DFT results

Formula	Symmetry	Case	Theory	Remark	Result	experiment
orthorhombic cesium lead tribromide	-	-2.4% strain along the [010] axis, no transverse cell relaxation	HSE06	-	calculated band-gap energy 3.8 eV	-
C12H12CrO6	R3, #146	P = 0.5 GPa	rVV10	doubtful: two programs disagree under rVV10	electron effective mass 3.99 mₑ	-
Ru3Ir	C2/m, #12	-	vdW-DF-C09	-	volume per atom 14 Å3/atom	-
Ca2TeF2	P-3m1, #164	-	PBEsol	doubtful	hole effective mass mh* harmonically averaged over directions 0.572 mₑ	-
B7N3P3As	Imm2, #44	-	r2SCAN	-	longest B–X distance (X = first-shell neighbor) 1.963 Å	-
KBaBi	F-43m	-	LDA	doubtful	orientationally averaged electronic relative permittivity εr,∞ 6.908; orientationally averaged refractive index in the long-wavelength limit 2.628	-
MgZn3SeTe3	P3m1	-	PBEsol	-	ΔHf -0.5 eV/atom	-
In8P4As3Sb	P3m1	-	MACE-MPA-0 (machine-learned potential)	-	lowest zone-centre optic mode frequency (negative when imaginary) 21.47 cm⁻¹	-
BiYTl2S4	P2/m, #10	-	PBEsol	-	electron effective mass 0.23 mₑ	-
Ag7Rh	Fm-3m, #225	-	PBEsol+DMFT	-	calculated band-gap energy 0.0 eV	-
MgZnSSe	R3m	-	SCAN	-	calculated band-gap energy 2.5 eV	-
TaHf2Cu6As6	P-31m, #162	-	r2SCAN	-	DOS near EF (about ±0.4 eV) 0.338 states/eV per atom	-
ZnIn4P4S	R3m	-	r2SCAN	-	volume per atom 25 Å3/atom	-
AlMn5Si4	P4/mmm, #123	-	PBEsol+DMFT	-	maximum dynamically screened moment of a d shell in the paramagnetic state 2.059 Bohr magnetons; instantaneous d-shell moment (maximum over sites) 2.649 Bohr magnetons	-
scandium(III) oxide	R-3, #148	-	LDA	-	E − E(R-3c) 58.62 meV per atom	-
C4H4AlI3N2	P-1, #2	-	HSEsol+SOC	-	calculated minimum direct energy gap 3.010 eV	-
ZnNiPtTi	I-4m2, #119	-	BEEF-vdW	-	volume per atom 14 Å3/atom	-
Cd4BeSe5	I-4, #82	-	GLLB-SC	-	hole effective mass mh* harmonically averaged over directions 0.301 mₑ	-
sulvanite-type copper tantalum sulfide	-	-	DD-r²SCANH	-	calculated minimum direct energy gap 3.639 eV	-
Cu6Co3TiZr2	Cmmm, #65	-	HSE06	-	calculated band-gap energy 0.0 eV	-
potassium hexafluoroplatinate	P-3m1, #164	-	r2SCAN	-	density 4.896 g/cm^3; average distance from each atom to its closest neighbor 2.139 Å; a 5.773 Å; mean bond length between the Pt site and its 6 nearest neighbours 1.955 Å	a = 5.76, c = 4.64 Å (trigonal)
Ni2ZrSi2	I4/mmm, #139	strained +6.75% in shear between [100] and [001]	mBEEF	-	DOS near EF (about ±0.2 eV) 0.527 states/eV per atom	-
Fr4ZnP2	R-3m	on the lattice of Fr4CdP2	r²SCAN+SOC	-	calculated band-gap energy 0.6 eV	-
Pd5CrAs	P4/mmm, #123	-	PBEsol+DMFT	not the ground state	maximum dynamically screened moment of a d shell in the paramagnetic state 4.230 Bohr magnetons; instantaneous d-shell moment (maximum over sites) 4.337 Bohr magnetons	-
MgTiO3	P4mm	-	LDA	-	calculated minimum direct energy gap 3.108 eV	MgTiO3 (geikielite, R-3): band gap 3.7 eV
double perovskite RuLuBa2O6	-	starting from the Fm-3m structure	rSCAN	-	largest on-site spin moment 2.025 Bohr magnetons	ordered moment 2.06 μB (powder, for Ru, neutron diffraction)
RbNaBa2P2	P-4m2	-	HSE06	-	density 3.436 g/cm^3; average distance from each atom to its closest neighbor 3.251 Å; a 5.344 Å; lattice parameter c 7.533 Å; mean bond length between the Na site and its 4 nearest neighbours 3.212 Å	-
zinc diphosphate	P21/c, #14	-	HSE06	-	calculated band-gap energy 6.0 eV	-
Bi2Sc6P	P-62m, #189	-	MACE-MPA-0 (machine-learned potential)	-	volume per atom 22 Å3/atom	-
FeCsF6	R-3m, #166	-	SevenNet-0 (machine-learned potential)	-	volume per atom 18 Å3/atom	-
PtW3	Pm-3n, #223	-	EAM (force field)	-	volume per atom 17 Å3/atom	-
Rb2TeBr2Cl2I2	C2/m, #12	uniaxial [010] strain of -4.5%	HSE06	-	volume per atom 39 Å3/atom	-